Computed values

tetragonal CaCuAsF (P4/nmm, tetragonal), +0.5% axial strain in the [100] direction
functional: MS1
N(E) within ~0.2 eV of EF: 0.316 states/eV per atom

Ag4In3 (I4/mmm), at 20 GPa
functional: DFT-PBEsol
N(E) within ~0.2 eV of EF: 0.253 states/eV per atom

Fe7Sn (I4/mmm)
functional: DFT-PBEsol
N(E) within ~0.2 eV of EF: 0.862 states/eV per atom
spin polarisation near the Fermi level: -9.25 %
highest spin moment of any atom: 2.442 Bohr magnetons
magnetocrystalline anisotropy energy E_MCA (positive favors an easy axis): 0.051 meV/atom
magnetocrystalline anisotropy energy per unit volume (positive values favor an easy axis): 0.673 MJ/m³
orbital magnetic moment of the most magnetic element: 0.057 Bohr magnetons

tetragonal MnRu4CuGa2 (P4/mmm, tetragonal)
functional: SCAN
N(E) within ~0.2 eV of EF: 0.803 states/eV per atom
spin polarisation near the Fermi level: 11.76 %
highest spin moment of any atom: 2.938 Bohr magnetons

Fe3C2 (Cmcm)
functional: optPBE-vdW
N(E) within ~0.2 eV of EF: 0.658 states/eV per atom
spin polarisation near the Fermi level: -54.46 %
highest spin moment of any atom: 1.649 Bohr magnetons

hexagonal Fe3Sn (P63/mmc, hexagonal)
functional: TM
N(E) within ~0.2 eV of EF: 0.597 states/eV per atom
spin polarisation near the Fermi level: -0.79 %
highest spin moment of any atom: 2.299 Bohr magnetons
measured: ordered moment 2.2 μB (for Fe, saturation magnetisation)

Ta2Nb3Pd (Cmmm)
functional: DFT-HSE06
N(E) within ~0.2 eV of EF: 0.701 states/eV per atom
Hill-averaged shear modulus GH: 49.91 GPa
VRH Young's modulus: 137.9 GPa
ν_VRH: 0.382
isotropic aggregate VP: 4.678 km s⁻¹
speed of sound (shear waves, polycrystal): 2.047 km s⁻¹

tetragonal Zr2MoGe2 (P4/mbm, tetragonal), same cell size and shape as Ti2MoGe2
functional: rMS-RPBEl
N(E) within ~0.2 eV of EF: 0.276 states/eV per atom

cubic TiCo4Pt (F-43m, cubic), -0.5% (111) biaxial strain
functional: DFT (LDA)
N(E) within ~0.2 eV of EF: 1.662 states/eV per atom
spin polarisation near the Fermi level: -58.61 %
highest spin moment of any atom: 1.209 Bohr magnetons
magnetocrystalline anisotropy energy E_MCA (positive favors an easy axis): 0.030 meV/atom
magnetocrystalline anisotropy energy per unit volume (positive values favor an easy axis): 0.415 MJ/m³
orbital magnetic moment of the most magnetic element: 0.033 Bohr magnetons

Ti2MoGe2Si4 (C222), -1.5% biaxial strain in the (100) plane
functional: AM05
N(E) within ~0.2 eV of EF: 0.283 states/eV per atom

orthorhombic CoNiAg2Al6 (Amm2, orthorhombic)
functional: HISS
N(E) within ~0.2 eV of EF: 0.174 states/eV per atom

monoclinic V8CrMo (C2/m, monoclinic), same cell size and shape as TaV8Mo
functional: DFT-HSE06
N(E) within ~0.2 eV of EF: 1.101 states/eV per atom

monoclinic Ag5Cu3 (P2/m, monoclinic)
functional: DFT-HSE06
N(E) within ~0.2 eV of EF: 0.240 states/eV per atom

tetragonal Ni2CuSn (P4/mmm, tetragonal)
functional: DFT-PBEsol
N(E) within ~0.2 eV of EF: 0.554 states/eV per atom
average band velocity magnitude at EF: 4.604 10⁵ m/s
Hill-averaged shear modulus GH: 66.45 GPa
VRH Young's modulus: 176.5 GPa
second-order elastic constant C11: 238.0 GPa
second-order elastic constant C12: 125.2 GPa

Be2Hf (P6/mmm), +0.75% uniaxial strain along [11-20]
functional: DFT-PBEsol
N(E) within ~0.2 eV of EF: 0.547 states/eV per atom
average band velocity magnitude at EF: 4.823 10⁵ m/s
strain-induced change in total energy: 0.482 meV/atom
uniaxial stress σ (positive in tension): 1.708 GPa

tetragonal Ti4Mn3Rh (P4/mmm, tetragonal), -4.5% axial strain in the [110] direction
functional: AM05
N(E) within ~0.2 eV of EF: 0.849 states/eV per atom

AsSeO (I4/mmm)
functional: DFT-PBEsol
N(E) within ~0.2 eV of EF: 0.120 states/eV per atom

monoclinic MnVSe3 (P21/m, monoclinic), +2.25% (001) biaxial strain
functional: TM
N(E) within ~0.2 eV of EF: 0.388 states/eV per atom
highest spin moment of any atom: 3.553 Bohr magnetons

YTiMoIr2 (I-4m2)
functional: vdW-DF-cx
N(E) within ~0.2 eV of EF: 0.700 states/eV per atom

Sn3SSe3Te2 (P3m1)
functional: r2SCAN+D3(BJ)
N(E) within ~0.2 eV of EF: 0.200 states/eV per atom

ThCr2Si2-type BaPd2As2 (I4/mmm, tetragonal), at a pressure of 3 GPa
functional: DFT-PBEsol
N(E) within ~0.2 eV of EF: 0.420 states/eV per atom

orthorhombic NiPt (Amm2, orthorhombic)
functional: MS2
N(E) within ~0.2 eV of EF: 0.616 states/eV per atom
spin polarisation near the Fermi level: -41.93 %
highest spin moment of any atom: 1.112 Bohr magnetons
measured: Ni0.5Pt0.5 (alloy, Fm-3m): ordered moment 0.28 μB (for Ni, magnetic diffuse neutron scattering)

cubic Ti3Pt (Pm-3m, cubic)
functional: PBEsol+SOC
N(E) within ~0.2 eV of EF: 1.477 states/eV per atom

L12 Fe3Ge, +1% (001) biaxial strain
functional: DFT-PBEsol
N(E) within ~0.2 eV of EF: 0.775 states/eV per atom
average band velocity magnitude at EF: 2.372 10⁵ m/s
spin polarisation near the Fermi level: -65.50 %
highest spin moment of any atom: 2.176 Bohr magnetons
strain-induced change in total energy: 0.984 meV/atom
mean in-plane normal stress in the tension-positive convention: 1.379 GPa
measured: unstrained Fe3Ge (Pm-3m): ordered moment 2.2 μB (for Fe, magnetization and Mossbauer spectroscopy)